Computed values

* Al, +1% axial strain in the [001] direction: GGA-PBEsol ρ 2.761 g/cm³, average distance from each atom to its closest neighbor 2.830 angstrom, shortest Al–neighbor distance in the first coordination shell 2.830 angstrom, distance from aluminum to the furthest atom in its first coordination sphere 2.848 angstrom, average Poisson strain -0.302 %; vs measured: unstrained Al (Fm-3m): density = 2.6989 g/cm³ (99.996% pure)
* Ge: GGA-PBEsol polycrystalline longitudinal sound velocity 4.991 km/s, isotropic aggregate V_S 3.016 km/s, Debye temperature from elastic constants 349.9 K; vs measured: longitudinal speed of sound = 5.295 km/s (cubic, 0 K), transverse speed of sound = 3.18 km/s (298 K, quasi-isotropic), Debye temperature = 374 K (diamond, 300 K)
* rock-salt CaS: PET-OMAD-S (machine-learned potential) average volume per atom 22.3 Å3/atom; vs measured: volume = 23.03 Å³/atom (diffraction)
* SrH2 [Fm-3m, no. 225]: GGA-PBE theoretical band gap E_g 0.90 eV
* Au2S [Pn-3m, no. 224], ε_biax = -1% in the (001) plane: GGA-PBEsol lowest zone-centre optic mode frequency (negative when imaginary) 14.96 cm⁻¹
* ScAu2Al [Fm-3m, no. 225]: PET-OMAD-S (machine-learned potential) polycrystalline longitudinal sound velocity 3.686 km/s, isotropic aggregate V_S 1.515 km/s, Debye temperature from elastic constants 197.7 K
* PbPtSeTe [R3m]: PET-OMAD-S (machine-learned potential) single-crystal elastic constant C44 17.92 GPa, VRH Poisson's ratio 0.396, polycrystalline longitudinal sound velocity 2.782 km/s, isotropic aggregate V_S 1.154 km/s, Debye temperature from elastic constants 134.4 K
* hexagonal YSi2: rSCAN average volume per atom 19.0 Å3/atom; vs measured: volume = 17.53 Å³/atom (diffraction)
* GaBP2 [R3m]: GGA-PBEsol bulk modulus 111 GPa
* beta-H2CdO2, ε_biax = -1.6% in the (0001) plane: GW (G0W0 from PBE) theoretical minimum direct energy gap 3.880 eV
* alpha-cristobalite GeO2 [P41212]: GGA-PBEsol (remark: without LO-TO splitting) highest optical phonon frequency at Γ 908 cm⁻¹; vs measured: GeO2 (rutile-type, P42/mnm): highest zone-centre phonon = 873 cm⁻¹ (300 K, micro-Raman spectroscopy)
* YScInN3 [P3m1]: HSE theoretical band gap E_g 2.24 eV